At the r2SCANh level, Ca₂TiO₄ [P2₁/c, No. 14] shows an average volume per atom of 13.4 Å³/atom. According to PBE, L10 MnNi has an average volume per atom of 11.7 Å³/atom. As measured, it has a volume of 11.89 Å³/atom (diffraction). At the r2SCAN level, Tl₂Ra₂O₅ [Pbam, No. 55] shows an average volume per atom of 18.3 Å³/atom. According to r2SCAN, Li₂Mg₂W₂O₉ [P3̄c1, No. 165] has an average volume per atom of 10.4 Å³/atom. According to r2SCAN, NiIrAlSi [P21] (no spin) has an average volume per atom of 12.7 Å³/atom. At the r2SCAN+U level, FeVO4 [Cc] shows an average volume per atom of 22.0 Å³/atom. Experimentally, FeVO4 (Cmcm) has a volume of 11.86 Å³/atom (diffraction). According to r2SCAN, Ta₂Re₃Si₄ [P2₁/c, No. 14] has an average volume per atom of 14.5 Å³/atom. According to r2SCAN+rVV10, Y₂CdTe₄ [Imma, No. 74] has an average volume per atom of 32.6 Å³/atom. According to r2SCAN, TiVAl₂ [P4/mmm, No. 123] has an average volume per atom of 15.0 Å³/atom. At the r2SCAN+rVV10 level, SnReF₈ [P4/mmm, No. 123] shows an average volume per atom of 12.3 Å³/atom. At the r2SCAN+rVV10 level, rock-salt thallium monobromide shows an average volume per atom of 36.0 Å³/atom. In experiments on TlBr (Pm-3m), the volume is 31.52 Å³/atom (diffraction). According to r2SCAN, YBO3 [Cmcm] has an average volume per atom of 12.2 Å³/atom. At the r2SCAN level, Fe₄HgSb₁₂ [Im3̄, No. 204] shows an average volume per atom of 23.4 Å³/atom. According to r2SCAN+rVV10, HgAuSBr [Pnma] has an average volume per atom of 28.6 Å³/atom. According to PBE, La₂HgMnO₆ [P2₁/c, No. 14] has an average volume per atom of 13.7 Å³/atom. According to r2SCAN+U, Li₄TiF₇ [Imm2, No. 44] has an average volume per atom of 12.1 Å³/atom.